Simulation summary

DFT-LDA run on Sc2Pd3Ag (P4mm) finished: electronic density of states near the Fermi level (within about 0.2 eV) = 0.594 states/eV per atom
vdW-DF-C09 run on trigonal AgSnSb (silver tin antimonide) (#156), +1% equibiaxial strain in (0001), other strain components zero (remark: doubtful: it relaxed to a cell whose proportions differ from the given one's by over 8%) finished: electronic density of states near the Fermi level (within about 0.2 eV) = 0.512 states/eV per atom, average Fermi velocity = 8.842 10⁵ m/s, energy difference ΔE with respect to the unstrained lattice = 2.271 meV atom⁻¹, avg. in-plane stress (+ = tension) = 1.315 GPa
DFT (r2SCAN) run on orthorhombic Mn2IrCo2CuAl2 (#23) finished: calculated band-gap energy = 0.00 eV
DFT (r2SCAN) run on orthorhombic RuCoNiSi6 (ruthenium cobalt nickel silicide) (#44), at 9 GPa finished: volume per atom = 12.8 Å³/atom
MACE-MPA-0 (machine-learned potential) run on rhombohedral Al4Si3GeO14 (#166) finished: elastic constant C44 = 161.3 GPa, Poisson's ratio (Hill) = 0.258, polycrystalline longitudinal elastic wave velocity v_l = 10.14 km/s, speed of sound (shear waves, polycrystal) = 5.788 km/s, Debye temperature (elastic) = 922.7 K
DFT (r2SCAN) run on rhombohedral LaInSeTe (#160) finished: ΔH_f = -1.40 eV per atom
rev-vdW-DF2 run on monoclinic germanium(IV) fluoride (GeF4) (#15) finished: electron effective mass = 0.76 m0
rSCAN run on BeHg3Se2Te2 (Pmm2) finished: calculated band-gap energy = 0.00 eV
hybrid DFT (HSE06) run on tetragonal HfVSb (hafnium vanadium antimonide) (#139), +1% equibiaxial strain in (110), other strain components zero finished: calculated band-gap energy = 0.00 eV
DFT (PBEsol) run on trigonal Ba3SrFe2Se9 (barium strontium iron selenide) (#156), at 3 GPa (remark: not the ground state) finished: electronic density of states near the Fermi level (within about 0.4 eV) = 0.711 states/eV per atom, maximum spin magnetic moment on a single atom = 2.388 μ_B
PET-MAD-S 1.6 (machine-learned potential) run on triclinic disilver dimolybdate (Ag2Mo2O7) (#2), -1% (100) biaxial strain finished: energy difference ΔE with respect to the unstrained lattice = 0.668 meV atom⁻¹, avg. in-plane stress (+ = tension) = -0.773 GPa
DFT-LDA run on tetragonal intermetallic Sc2FeGa4Sn2 (#139), +1.5% (001) biaxial strain finished: electronic density of states near the Fermi level (within about 0.2 eV) = 0.260 states/eV per atom, energy difference ΔE with respect to the unstrained lattice = 4.629 meV atom⁻¹, avg. in-plane stress (+ = tension) = 2.616 GPa
DFT (r2SCAN) run on orthorhombic HfNb2N (hafnium niobium nitride) (#36) finished: ΔH_f = -0.85 eV per atom
rVV10 run on monoclinic CH7P7O4 (#7) finished: volume per atom = 14.7 Å³/atom
DFT (PBEsol) run on 6H-ZnS (P63mc), -2% biaxial strain in the (10-10) plane finished: volume per atom = 18.8 Å³/atom [experiment: unstrained ZnS (4-layer polytype, P63mc): volume 19.81 Å³/atom (diffraction)]
r2SCAN-L run on orthorhombic intermetallic Ta5Fe (#65), NM calculation finished: calculated band-gap energy = 0.00 eV